compound, symmetry, experiment, method, remark, volume [Å³/atom]
Cs3Bi2Br9, P-3m1, volume = 38.79 Å³/atom (diffraction), PBEsol, -, 38.0
HoVO4, I41/amd, volume = 13.30 Å³/atom (diffraction), rVV10, -, 13.5
CdI2-type CoBr₂, -, -, r2SCAN, -, 25.7
CeCoIn5, P4/mmm, volume = 22.80 Å³/atom (diffraction), optB86b-vdW, -, 22.6
RhGa₃, "P4₂/mnm, no. 136", RhGa3 (Cmc21): volume = 15.56 Å³/atom (diffraction), HSE06+D3, -, 16.6
L21 Ru₂VGe, -, -, SCAN, -, 13.2
filled skutterudite CeFe₄P₁₂, "Im3̄, no. 204", -, revTPSS, -, 13.5
BeAl2O4, Pnma, volume = 8.14 Å³/atom (diffraction), PBEsol, -, 8.2
PbVO₃Cl, "Pnma, no. 62", -, BLYP, it relaxed far from the starting structure, 20.6
Eu₉MgB₂₀O₄₁S₂, "P6₃/m, no. 176", -, LDA, -, 9.7
rock-salt SnTe, Fm-3m, volume = 31.11 Å³/atom (diffraction), "MACE-MPA-0 (a learned potential that was trained on PBE), at its own relaxed structure and not DFT's", -, 32.7
Nd3Ni13B2, P6/mmm, volume = 13.14 Å³/atom (diffraction), r2SCAN, -, 13.0
CsYHgSe₃, "Cmcm, no. 63", "volume = 30.65 Å³/atom (153 K, diffraction)", BLYP, -, 35.5
RbAuI₃, "C2/m, no. 12", "volume = 40.85 Å³/atom (295 K, diffraction)", r2SCAN+rVV10, -, 39.7
perovskite CaSnO₃, -, volume = 12.42 Å³/atom (diffraction), r2SCAN+rVV10, -, 12.3
zircon DyVO₄, -, volume = 13.42 Å³/atom (diffraction), SCAN, -, 13.1
NdVO4, I41/amd, volume = 14.39 Å³/atom (diffraction), AM05, -, 14.4
CsCl-type ScIr, -, volume = 16.48 Å³/atom (diffraction), RPBE, -, 17.2
rutile-type IrO₂, -, volume = 10.68 Å³/atom (diffraction), optB86b-vdW, -, 10.7
chalcopyrite AgInTe₂, -, volume = 33.02 Å³/atom (diffraction), LAK, -, 36.5
SrCd₂Sb₂, "P3̄m1, no. 164", volume = 30.04 Å³/atom (diffraction), rVV10, -, 31.7
xenotime YPO₄, "I4₁/amd, no. 141", volume = 11.94 Å³/atom (diffraction), r2SCAN+rVV10, -, 11.9
perovskite RbMnF3, Pm-3m, -, PBE+U, -, 16.2
rock salt PdH, -, volume = 8.52 Å³/atom (diffraction), B3LYP, -, 9.1
defect chalcopyrite HgIn₂Se₄, -, volume = 28.00 Å³/atom (diffraction), PBE, -, 30.5
K₃Ta₂AsS₁₁, "Cc, no. 9", "volume = 24.22 Å³/atom (100 K, diffraction)", HSEsol, -, 24.6
cotunnite-type SnCl₂, -, volume = 26.49 Å³/atom (diffraction), BEEF-vdW, -, 31.1
AlCl₃, "C2/m, no. 12", volume = 22.09 Å³/atom (diffraction), PBE, -, 26.7
In(OH)3, R-3, -, r2SCAN0, -, 8.9
LaRu4P12, Im-3, -, r2SCAN0, -, 15.2
K₂Mo₃O₁₀, "C2/c, no. 15", volume = 16.02 Å³/atom (diffraction), revPBE+D3, -, 16.7
chalcopyrite MgSiP₂, "I4̄2d, no. 122", volume = 20.65 Å³/atom (diffraction), SCAN, -, 20.7